DFT results

Crystal  Symmetry  System  Method  Remark  Result  observed
Cs2NaInI4  P2/m  +3% biaxial strain in the (001) plane, other dimensions held  HSE  -  computed bandgap 3.52 eV  -
AgAl$_4$  R-3m  -  HSE  -  electronic density of states near the Fermi level (within about 0.2 eV) 0.254 states/eV per atom  -
Si5Ge3Sn2  R3m  at 4 GPa  GGA-PBEsol  -  mean atomic volume 22.3 A^3/atom  -
AgIn$_5$  P-62m  -  BEEF-vdW  -  mean atomic volume 26.9 A^3/atom  -
Pb2NiN2  I4/mmm  on the lattice of Ca2NiN2  GGA-PBEsol  doubtful: it relaxed to a cell whose proportions differ from the given one's by over 8%  electronic density of states near the Fermi level (within about 0.4 eV) 0.749 states/eV per atom; highest Γ-point phonon frequency of the simulation cell 534.9 1/cm  -
AgMnO$_2$  C2/m  (100) plane strained biaxially by -1%  HSE  not the ground state  softest optical mode frequency at q = 0 (negative if unstable) 79.93 1/cm  -
BaCuO$_2$  P4/mmm  -  r²SCAN  -  formation energy from the elements -1.80 eV atom⁻¹  -
ordered Cd$_{0.8}$Zn$_{0.2}$S$_{0.2}$Se$_{0.8}$  R3m  -  MACE-MPA-0 (machine-learned potential)  without LO-TO splitting  highest phonon wavenumber at q = 0 (without LO–TO splitting) 260 1/cm  -
MoB$_2$  I4$_1$/amd  -  GGA-PBEsol  -  basal-plane resistivity scaling figure of merit (ρ$_{0λ}$) 5.374 10⁻¹⁶ Ω m²; ρλ figure of merit for c-axis transport 10.21 10⁻¹⁶ Ω m²; Poisson's ratio (Hill) 0.274; polycrystalline longitudinal elastic wave velocity v$_l$ 8.623 km s⁻¹; transverse acoustic velocity v$_T$ in polycrystalline form 4.815 km s⁻¹; Θ$_D$ (elastic) 779.7 K  MoB2 (phase not stated): Debye temperature = 534 K (calorimetric, low temperature, acoustic modes only convention, low-temperature heat capacity)
NbCu$_3$  Pm-3m  -  r²SCAN  without LO-TO splitting  highest phonon wavenumber at q = 0 (without LO–TO splitting) 193 1/cm  -
Y6Ge2Te3Se  C2  -  r²SCAN  -  electronic density of states near the Fermi level (within about 0.4 eV) 0.323 states/eV per atom; highest Γ-point phonon frequency of the simulation cell 212.0 1/cm; E$_{mix}$ (ref. Y$_3$GeTe$_2$ and Y$_3$GeSe$_2$, both Immm) 11.34 meV atom⁻¹  -
TiSi$_3$O$_8$  Pmmm  -  PET-OMat-S (machine-learned potential)  -  mean atomic volume 8.7 A^3/atom  -
AgIn  Amm2  -  PBEsol+D3(BJ)  doubtful  electronic density of states near the Fermi level (within about 0.2 eV) 0.377 states/eV per atom  -
ordered NbW$_{0.5}$Mo$_{0.5}$C$_2$  P3m1  -  PET-OMat-S (machine-learned potential)  without LO-TO splitting  highest phonon wavenumber at q = 0 (without LO–TO splitting) 722 1/cm  -
AgCa$_2$Br$_5$  C2/c  -  r²SCAN  doubtful  m$_h$* (harmonic average over directions) 0.960 m0  -
ScLaPt$_2$Al$_2$  P-3m1  -  rev-vdW-DF2  -  mean atomic volume 20.2 A^3/atom  -
FeAlGe  P4/nmm  -  LDA  -  softest optical mode frequency at q = 0 (negative if unstable) 154.7 1/cm  -
Ga5N2Sb3  R3m  -  BEEF-vdW  -  mean atomic volume 22.8 A^3/atom  -
NaCaLaBr$_6$  P3  -  MACE-MPA-0 (machine-learned potential)  -  elastic stiffness c44 17.76 GPa; Poisson's ratio (Hill) 0.330; polycrystalline longitudinal elastic wave velocity v$_l$ 3.281 km s⁻¹; transverse acoustic velocity v$_T$ in polycrystalline form 1.654 km s⁻¹; Θ$_D$ (elastic) 180.1 K  -
Sn2Hg2STe2Se  Pm  -  HSE  doubtful: it includes the strain energy of another functional's geometry  formation energy from the elements -0.18 eV atom⁻¹  -
Ir4In4AlB  C2/m  -  vdW-DF-cx  -  formation energy from the elements -0.29 eV atom⁻¹  -
Sn$_3$ZnSe$_4$  Amm2  -  PET-OMat-S (machine-learned potential)  -  mean atomic volume 27.5 A^3/atom  -
TaZrWSi$_6$  Fmm2  -  r²SCAN  -  formation energy from the elements -0.31 eV atom⁻¹  -
Mg$_2$BiAsP$_2$  P1  -  HSE  -  mean atomic volume 24.5 A^3/atom  -
PbGeSi$_4$  P3m1  -  HSE  without LO-TO splitting  highest phonon wavenumber at q = 0 (without LO–TO splitting) 494 1/cm  -
In2AlBSb4  Amm2  -  GGA-PBEsol  -  B$_0$ 53 GPa  -
Y$_4$SbS$_3$  I4/mmm  -  BEEF-vdW  doubtful: the average over energy may be far from the value at the Fermi level itself, and can even change the other way  electronic density of states near the Fermi level (within about 0.2 eV) 0.463 states/eV per atom  -
ordered Mg$_{0.5}$Cd$_{0.5}$Al$_2$O$_4$  F-43m  -  vdW-DF2  -  computed bandgap 3.36 eV  -
WOI$_4$  I4/m  -  rVV10  without LO-TO splitting  highest phonon wavenumber at q = 0 (without LO–TO splitting) 477 1/cm  -
SrCuGa  P6$_3$/mmc  -  r²SCAN  -  bulk resistivity at room temperature 22.4 μΩ·cm  -
Hf$_2$S  P6$_3$/mmc  -  HSEsol  -  electronic density of states near the Fermi level (within about 0.2 eV) 0.309 states/eV per atom  -
chalcopyrite ZnGeP$_2$  -  -  vdW-DF2  -  mean atomic volume 22.1 A^3/atom  volume = 20.05 Å³/atom (diffraction)